At the PBEsol+D3 level, HgCd4STe4 in R3m, No. 160 ((0001) biaxial strain, ε∥ = +1.6%, ε⊥ = 0) (remark: doubtful: the gap is so narrow that the bands may be crossed or inverted) shows a computed minimum direct band gap of 0.038 eV.
At the PET-OMAD-S (machine-learned potential) level, InAlS2 in Cc, No. 9 (remark: without LO-TO splitting) shows a highest-frequency Γ mode without LO–TO splitting of 466 cm-1.
At the MACE-MPA-0 (machine-learned potential) level, CuAuAgIn in I-4m2, No. 119 shows a mean atomic volume of 17 Å^3/atom.
At the DFT-r2SCAN level, Bi2Sb2S3Se3 in R3m, No. 160 (remark: doubtful) shows a hole effective mass mh* harmonically averaged over directions of 1.002 m0.
At the DFT-PBEsol level, TiRhP in F-43m shows a bulk modulus B of 189 GPa.
At the DFT-HSE06 level, K5InO2S in P4/mmm shows an E_form of -0.9 eV atom⁻¹.
According to EAM (force field), Pd5AuAg2 in P2/m, No. 10 has a lowest Γ-point phonon frequency excluding acoustic modes (imaginary reported as negative) of 51.53 cm-1.
According to DFT-HSE06, Cd2Fe3Si in R-3m, No. 166 (biaxial ε∥ = +0.8%, (0001) plane) has a computed band gap Eg of 0.0 eV.
At the DFT-PBEsol level, ZrNb2C2 in R-3m shows a lowest Γ-point phonon frequency excluding acoustic modes (imaginary reported as negative) of 122.8 cm-1, a phonon resistivity ρph perpendicular to c at T = 300 K of 20.02 μΩ cm, a phonon-limited resistivity along the c axis at 300 K of 26.38 μΩ cm, an electron-phonon coupling strength λ of 0.233 and an electron MFP at 300 K of 12.30 nm.
According to AM05, NaAlSnTeSe3 in P1, No. 1 has an E_form of -0.6 eV atom⁻¹.
At the r²SCAN+SOC level, Ti4TaV3C4 in R3m, No. 160 shows an E_form of -0.6 eV atom⁻¹.
At the DFT (LDA) level, rock-salt GaTe in Fm-3m, No. 225 (biaxial ε∥ = +0.75%, (001) plane) shows a mean atomic volume of 25 Å^3/atom. Measurements on unstrained GaTe (C2/m) find a volume of 29.94 Å³/atom (diffraction).